| Crystal | Symmetry | System | Functional | Remark | Result | expt. |
|---|---|---|---|---|---|---|
| ZnCs2P2Se6 | P-1 | point defect As_Se (site 1 of 6), site fraction 1/24 | DFT-PBEsol | - | calculated width of the largest electronic gap close to E_F 1.145 eV; calculated energy gap between occupied and unoccupied states 0.272 eV | - |
| BaSn3O4 | P-62c | Au substituting for Sn, 1 in 12 | DFT-HSE06 | - | calculated width of the largest electronic gap close to E_F 2.381 eV; calculated energy gap between occupied and unoccupied states 0.000 eV | - |
| PtRb2C4N4 | C2/c | - | mBEEF | - | calculated width of the largest electronic gap close to E_F 2.948 eV; calculated energy gap between occupied and unoccupied states 2.948 eV | - |
| zinc-blende CdSe | - | point defect Te_Cd, with 12.5% tellurium | DFT-HSE06 | - | calculated width of the largest electronic gap close to E_F 0.561 eV; calculated energy gap between occupied and unoccupied states 0.561 eV | undoped CdSe (sphalerite, F-43m): band gap = 1.7 eV (300 K, direct) |
| In4Al2NP5 | Pm | - | HSEsol | - | calculated width of the largest electronic gap close to E_F 0.383 eV; calculated energy gap between occupied and unoccupied states 0.383 eV | - |
| Cd3SSeTe | P63mc | - | DFT-HSE06 | - | calculated width of the largest electronic gap close to E_F 0.924 eV; calculated energy gap between occupied and unoccupied states 0.924 eV | - |
| B-Nb2O5 | C2/c | Y substituting for Nb, 1 in 8 | vdW-DF | - | calculated width of the largest electronic gap close to E_F 2.042 eV; calculated energy gap between occupied and unoccupied states 0.000 eV | undoped Nb2O5 (orthorhombic T-phase, Pbam): band gap = 3.42 eV (powder, UV-vis spectroscopy) |
| Ti2CaSrO6 | Pmc21 | - | DFT-HSE06 | - | calculated width of the largest electronic gap close to E_F 3.868 eV; calculated energy gap between occupied and unoccupied states 3.868 eV | - |
| WCaO4 | I41/a | point defect Pb_Ca, with 12.5% lead | DFT-HSE06 | - | calculated width of the largest electronic gap close to E_F 5.135 eV; calculated energy gap between occupied and unoccupied states 5.135 eV | - |
| K2LiSb | Cmcm | neutral Li interstitial, 32-atom cell | RS-DDH | doubtful: the k-mesh, or the interpolation on it, may be too coarse | calculated width of the largest electronic gap close to E_F 0.901 eV | - |
| InHg2CsSe4 | I222 | - | DFT-PBEsol | - | calculated width of the largest electronic gap close to E_F 1.421 eV; calculated energy gap between occupied and unoccupied states 1.421 eV | - |
| AlGa3As4 | P21 | - | DFT-HSE06 | - | calculated width of the largest electronic gap close to E_F 0.279 eV; calculated energy gap between occupied and unoccupied states 0.279 eV | Ga0.75Al0.25As (alloy, F-43m): band gap = 1.81 eV (film, 300 K, direct, reflectivity) |